Computed values

Au3Al2GaTe6 in Cm / PET-OMat-S (machine-learned potential) / V/N 32 Å³ per atom
Ge2InGaTe5 in P3m1 / rVV10 / V/N 30 Å³ per atom
Ni2MnIn in Fm-3m / DFT (PBE) / V/N 14 Å³ per atom; vs experimental value: volume = 13.96 Å³/atom (diffraction)
TaOS in Pmn21 / DFT (PBE) / V/N 16 Å³ per atom